Calculated properties

compound; symmetry; case; functional; remark; result; lab value
AsSe2; C2/m; -; r2SCAN+D3(BJ); -; "calculated largest energy gap near the Fermi level 0.753 eV; calculated energy gap between occupied and unoccupied states 0.753 eV"; -
Ga₂S₂Te; I4₁md, #109; substitutional Au on the Ga site, 1 in 12; RS-DDH; -; "calculated largest energy gap near the Fermi level 2.324 eV; calculated energy gap between occupied and unoccupied states 0.614 eV"; -
In2Ga2PAs3; P-4m2; Cd substituting for Ga, 1 in 8; DFT-HSE06; -; "calculated largest energy gap near the Fermi level 0.742 eV; calculated energy gap between occupied and unoccupied states 0.000 eV"; -
CsLi2Sb; Pmmn; neutral Li vacancy, 32-atom cell; DFT (LDA); -; "calculated largest energy gap near the Fermi level 0.702 eV; calculated energy gap between occupied and unoccupied states 0.000 eV"; -
SrP; P-62m; Si substituting for P (site 1 of 2), 1 in 18; DFT-HSE06; -; "calculated largest energy gap near the Fermi level 0.547 eV; calculated energy gap between occupied and unoccupied states 0.000 eV; total spin moment ms of the cell 1 μB; highest spin moment of any atom 0.180 μB"; -
silver indium ditelluride; Pna2₁, #33; -; DFT-r2SCAN; -; "calculated largest energy gap near the Fermi level 0.638 eV; calculated energy gap between occupied and unoccupied states 0.638 eV"; AgInTe2 (I-42d): band gap 1.04 eV
SnGe3O8; P2/m; Cl substituting for O (site 3 of 4), 1 in 32; DFT-HSE06; -; "calculated largest energy gap near the Fermi level 2.643 eV; calculated energy gap between occupied and unoccupied states 0.000 eV"; -
vanadyl molybdate; P4/n, #85; -; r2SCAN+rVV10; doubtful; calculated largest energy gap near the Fermi level 1.407 eV; optical gap 0.9 eV (direct allowed plot, lower of two edges, photoacoustic spectroscopy)